First-principles data

| crystal | space group | case | method | remark | result | lab value |
|---|---|---|---|---|---|---|
| GeSiN2O | P21 | (001) surface, 19.3 Å film | DFT-PBEsol | - | surface energy 1.58 J/m2 | - |
| YScInN3 | I4mm | neutral Sc-on-Y antisite, 30-atom cell | DFT-PBEsol | - | mean outward relaxation of the nearest neighbours around the defect -0.068 Å; largest host-atom relaxation distance 0.088 Å | - |
| orthorhombic platinum silicide | Pnma, no. 62 | - | DFT-PBE | doubtful: it includes the strain energy of another functional's geometry | ΔE_f -0.65 eV/atom | formation enthalpy = -120 kJ/mol (298.15 K) |
| HfZrPt2Se8 | C2/m | - | PET-MAD-S 1.6+D3(BJ) (machine-learned potential) | doubtful: the cell and its end members may not have kept one structure | mixing enthalpy with respect to P2/m HfPtSe4 and P2/m ZrPtSe4 -0.715 meV atom⁻¹ | - |
| YSc2InN4 | P2/m, no. 10 | - | WC | - | calculated widest DOS gap near the Fermi level E_F 0.751 eV; calculated energy gap between occupied and unoccupied states 0.751 eV | - |
| InAl3C3 | P-6m2, no. 187 | N_C (4-fold site), 8.33% N doping | DFT-PBEsol | - | lattice parameter along the a axis 3.385 Å; c lattice constant 9.439 Å; mean distance between the dopant and its 4 nearest neighbours 2.028 Å; volume change per atom -1.008 % | - |
| HfTaPtSe6 | Cm, no. 8 | 2D sheet, 2-layer | PBE+D3(BJ) | - | mean nearest-neighbour (NN) spacing 2.549 Å; vertical distance between the top and bottom atoms 9.371 Å; average spacing between neighboring layers 6.020 Å | - |
| Cd5S2Se2Te | I-4m2, no. 119 | (1 0 0)-oriented surface, d_slab = 6.5 Å | DFT-PBEsol | - | calculated E_g^dir 1.197 eV | - |
| SiGe | Pmma, no. 51 | (0 0 1)-oriented surface, H-terminated 16.8 Å slab | vdW-DF2 | - | electron affinity χ 4.07 eV | - |
| Sn2GeSSe5 | Cm | - | PET-OMat-S+D3(BJ) (machine-learned potential) | - | bulk elastic modulus 34 GPa | - |
| LiPd2Sn | Fm-3m, no. 225 | (1 1 0)-oriented surface, d_slab = 4.5 Å | DFT-PBE | - | workfunction 4.09 eV | - |
| Pb3SSeTe | P3m1, no. 156 | (11-20)-oriented surface, d_slab = 8.7 Å | DFT (r2SCAN) | - | electron affinity χ 3.52 eV | - |
| antifluorite potassium hexachloroplatinate(IV) | - | (1 1 0)-oriented surface, d_slab = 10.3 Å | DFT-PBEsol | - | ionisation energy 6.87 eV | - |
| Hf2GeSiO8 | C2/m, no. 12 | - | DFT (LDA) | - | ΔE_f -3.07 eV/atom | - |
| In2AlP2As | P3m1, no. 156 | - | DFT-PBEsol | - | volume 24.5 Å^3/atom | - |
| MgLu | - | (11-20)-cut slab, t ≈ 10 Å, outermost Lu atoms replaced with Y | DFT-PBEsol | - | DOS within ~0.2 eV of E_F 1.468 states/eV per atom | - |